Task: estimate the r2SCAN+D3(BJ) result for AlOCl in Pmmn.
Answer: average volume per atom 14.6 Å^3/atom
In the lab, it shows a volume of 16.71 Å³/atom (diffraction).